compound & symmetry & system & experiment & method & result \\
\hline
CdBe$_3$Te$_4$ & I$\bar{4}$2m, no. 121 & - & - & GGA-PBE & crystallographic density D$_x$ 5.26 g/cm3; ΔE vs. competing phases 43 meV/atom; E$_{coh}$ 3.04 eV per atom \\
Hf$_4$GaP & P4/mcc, no. 124 & - & - & r²SCAN & computed E$_g$ 0.00 eV \\
LiMnO$_2$ (lithium manganese(III) oxide) & I4$_1$/a, no. 88 & - & - & r2SCAN+U & largest altermagnetic splitting between spin-up and spin-down bands 0.47 eV; average altermagnetic spin splitting 0.156 eV; E(lowest non-altermagnetic order) − E(lowest altermagnetic order) 4.6 meV per magnetic atom \\
MnAsO$_4$ (manganese(III) arsenate) & C2/c, no. 15 & - & - & r²SCAN & computed smallest direct band-gap energy E$_g$,dir 1.09 eV \\
KAsTe$_3$ & P1, no. 1 & - & - & r²SCAN & atomic volume 39.2 Å³ per atom \\
Cr$_2$VO$_3$(OH)$_3$ & Pmn2$_1$, no. 31 & - & - & r2SCAN+U+rVV10 & crystallographic density D$_x$ 4.44 g/cm3; ΔE vs. competing phases 3 meV/atom \\
NaNbO$_3$ (sodium niobate) & Pm$\bar{3}$m, no. 221 & compare: structure & volume = 12.24 Å³/atom (diffraction); NaNbO3 (Pbcm): formation enthalpy = -1315.9 kJ/mol (298 K) & RPBE & volume calculated with the RPBE functional 12.82 Å³ per atom; RPBE enthalpy of formation ΔH$_f$ at 0 K -2.337 eV per atom \\
Zr$_3$RhO & Cmcm, no. 63 & - & - & GGA-PBEsol & atomic volume 16.3 Å³ per atom \\